Compound & Space group & Theory & Calculated bandgap [eV] & measured \\
\hline
In4GaAl3Sb8 & P-4m2 & HSE06 hybrid DFT & 0.94 & - \\
TiTaCo2Si2 & Amm2 & rev-vdW-DF2 & 0.00 & - \\
Rb2Hg2TeSe & C2/m & r2SCAN+SOC & 2.05 & - \\
Bi2Te2Se & C2/m & HSE06+D3(BJ) & 0.40 & Bi2Te2Se (kawazulite, rhombohedral tetradymite-type, R-3m): band gap = 0.3 eV (single crystal, 295 K, infrared reflectance with Kramers-Kronig analysis) \\